DFT results

Crystal; Symmetry; System; Functional; Atomic volume [A^3/atom]; measured
zinc-blende CuCl; F-43m; +3% uniaxial strain along [110]; DFT (PBE); 20.1; unstrained CuCl (F-43m): volume = 19.90 Å³/atom (diffraction)
trigonal CdBeNCl; P3m1, trigonal; -; WC; 17.0; -